DFT results

We ran PET-OMat-S (machine-learned potential) on LiCrSe2 [R3m] and found that its cell volume per atom is 20.3 Å³/atom. When SnSiO4 [Pmmm] is calculated with HSE, the cell volume per atom is 10.0 Å³/atom. When silver thioaluminate [R3m] is calculated with PET-MAD-S 1.6 (machine-learned potential), the cell volume per atom is 18.4 Å³/atom. Experiment gives AgAlS2 (P3m1) a volume of 18.14 Å³/atom (diffraction). When hafnium(IV) sulfide [Fd-3m] is calculated with DFT-LDA, the cell volume per atom is 21.4 Å³/atom. We ran r²SCAN on LiSeAsS [Pm] and found that its cell volume per atom is 20.9 Å³/atom. We ran HSE on LuInS2 [P6_3/mmc] and found that its cell volume per atom is 24.8 Å³/atom. When AlP3 [R-3m] is calculated with PET-MAD-S 1.6 (machine-learned potential), the cell volume per atom is 17.2 Å³/atom. We ran GGA-PBEsol on frohbergite (iron ditelluride) (at 4.5 GPa) and found that its cell volume per atom is 19.6 Å³/atom. When FeTe2 (Pnnm) at ambient pressure is measured, the volume is 21.44 Å³/atom (diffraction). When Zr5TiN6 [P-3m1] is calculated with PET-OMAD-S (machine-learned potential), the cell volume per atom is 11.4 Å³/atom. When TiPt2Ge3 [Pm] is calculated with PET-OMat-S (machine-learned potential), the cell volume per atom is 17.4 Å³/atom. We ran r²SCAN+D3(BJ) on LiHgBr3 [C2/m] and found that its cell volume per atom is 28.9 Å³/atom. We ran GGA-PBEsol on Nb4Au3 [P6/mmm] and found that its cell volume per atom is 17.4 Å³/atom.